DFT results

## chalcopyrite MgSnP2
TASK results
calculated band gap: 2.40 eV

## rhombohedral Cs2AuBr (cesium gold bromide) (No. 166)
B1WC results
calculated band gap: 3.72 eV

## rhombohedral K2ZnGeCl6 (No. 146)
HSE06 results
calculated band gap: 4.86 eV

## Na3Eu2BiS6 (C2/m)
r2SCAN results
calculated band gap: 0.00 eV

## trigonal GaSiCN (No. 156), constrained to the AlSiCN lattice
HSE06 results
calculated band gap: 4.36 eV

## trigonal RbLiCdO2 (rubidium lithium cadmium oxide) (No. 156)
DD-RSH-CAM results
calculated band gap: 3.86 eV

## MgHg4STe4 (I-4m2), +1.5% biaxial strain in the (001) plane
r2SCAN results
remark: doubtful: the gap is so narrow that the bands may be crossed or inverted
calculated band gap: 0.13 eV

## orthorhombic SiO2 (No. 33)
HSE06 results
calculated band gap: 7.64 eV
experiment: SiO2 (hexagonal, P3121): band gap 8.9 eV (direct)

## Y3Ga (P4/mmm)
HSE06 results
calculated band gap: 0.00 eV

## In3GaSe2S2 (R3m), +3% uniaxial strain along [11-20]
HSE06+D3(BJ) results
calculated band gap: 1.26 eV

## tetragonal ZrAg2Au intermetallic (No. 139)
PBEsol results
calculated band gap: 0.00 eV

## BaGa2SiSe6 (P1)
LDA results
calculated band gap: 1.88 eV
experiment: BaGa2SiSe6 (alloy, R3): band gap 2.88 eV